Calculated properties

Task: estimate the HSE result for substitutional N on the O site (N<sub>O</sub>) (next to 2 Ni) in Y<sub>2</sub>Ni<sub>2</sub>O<sub>7</sub> (Fd-3m, No. 227) (1 in 28).
Answer: theoretical widest DOS gap near the Fermi level E<sub>F</sub> 1.515 eV, theoretical HOMO-LUMO gap 1.515 eV, net spin magnetisation per cell 1 μB and maximum spin magnetic moment on a single atom 0.884 μB

Task: estimate the DFT-LDA result for RbLiZnSe<sub>2</sub> (I-4m2, No. 119).
Answer: theoretical widest DOS gap near the Fermi level E<sub>F</sub> 1.608 eV and theoretical HOMO-LUMO gap 1.608 eV

Task: estimate the HSE result for a neutral missing O atom (V<sub>O</sub>) (site 2 of 4) in NiAsO<sub>2</sub> (P1, No. 1) (32-atom cell) (remark: not the ground state; doubtful: the cell isn't fully relaxed).
Answer: theoretical widest DOS gap near the Fermi level E<sub>F</sub> 1.835 eV, theoretical HOMO-LUMO gap 1.835 eV, net spin magnetisation per cell 8 μB and maximum spin magnetic moment on a single atom 1.733 μB

Q: What does HSE give for KTlSe<sub>2</sub> (I4/mcm, No. 140)?
A: The theoretical widest DOS gap near the Fermi level E<sub>F</sub> is 1.910 eV and the theoretical HOMO-LUMO gap is 1.910 eV.

Task: estimate the HSE result for substitutional As on the Mg site (As<sub>Mg</sub>) in orthorhombic magnesium germanium nitride (25% As).
Answer: theoretical widest DOS gap near the Fermi level E<sub>F</sub> 0.971 eV and theoretical HOMO-LUMO gap 0.000 eV
Measurements on MgGeN2 (Pna21) find a band gap of 4.28 eV (film, optical transmittance).

Q: What does HISS give for a two-dimensional structure of MgMn<sub>2</sub>O<sub>8</sub>?
A: The theoretical widest DOS gap near the Fermi level E<sub>F</sub> is 3.526 eV and the theoretical HOMO-LUMO gap is 3.526 eV.

Q: What does HSE give for substitutional Pt on the B site (Pt<sub>B</sub>) in zinc blende boron monophosphide (F-43m, No. 216) (1 in 27) (remark: doubtful)?
A: The theoretical widest DOS gap near the Fermi level E<sub>F</sub> is 0.440 eV, the net spin magnetisation per cell is 0.250 μB and the maximum spin magnetic moment on a single atom is 0.068 μB.
In experiments on undoped BP (F-43m), the band gap is 2.0 eV (300 K).

Task: estimate the HSE result for InAlB2N4 (Pmm2).
Answer: theoretical widest DOS gap near the Fermi level E<sub>F</sub> 3.537 eV and theoretical HOMO-LUMO gap 3.537 eV